Computed values

* BaLa$_{2}$MnSeS$_{4}$ (I4/mcm, No. 140): r²SCAN enthalpy of formation -2.19 eV per atom
* WOs$_{2}$Zn (Fm$\bar{3}$m, No. 225): HSE06 enthalpy of formation -0.02 eV per atom
* MoON (Pmmn, No. 59): r²SCAN enthalpy of formation -0.91 eV per atom
* HfTa9Nb2C6 (P31m): r²SCAN enthalpy of formation -0.68 eV per atom
* Cs$_{2}$CuSbCl$_{6}$ (Fm$\bar{3}$m, No. 225): r2SCAN+U+rVV10 enthalpy of formation -1.52 eV per atom
* CaNbPd$_{6}$ (Fm$\bar{3}$m, No. 225): PBEsol enthalpy of formation -0.51 eV per atom
* WTc3 (P63/mmc): r²SCAN enthalpy of formation 0.14 eV per atom
* rock-salt LuS (Fm-3m): r²SCAN enthalpy of formation -2.06 eV per atom; vs experimental value: formation enthalpy -416.6 kJ/mol, or -2.159 eV/atom (powder, 298 K, Knudsen effusion mass spectrometry with Gibbs-Duhem integration)